According to rVV10, GeSc2STe3 in R3m has a density of electronic states g(E) within roughly 0.2 eV on either side of the Fermi level of 0.272 states/eV per atom.
According to HSE06, silver aluminum sulfide in P3m1 (+1% (10-10) biaxial strain) has a c-axis length of 6.926 Å, a mass density of 4.434 g cm⁻³, an average nearest-neighbor distance of 2.411 Å, a shortest S nearest-neighbour distance of 2.375 Å, a longest S–neighbour distance in the first coordination sphere of 2.797 Å and a strain component in the direction normal to (10-10) of -0.697 %. Experiment gives unstrained AgAlS2 (chalcopyrite, I-42d) a density of 3.94 g/cm³. Experiment gives unstrained AgAlS2 (P3m1) a = 3.5, c = 6.84 Å (diffraction).
According to PBEsol, ordered Mg0.8Zn0.2Se in R3m has a static dielectric constant of 7.9.
At the LDA level, TaCs2OCl5 in I4mm shows a formation energy per atom of -2.31 eV per atom.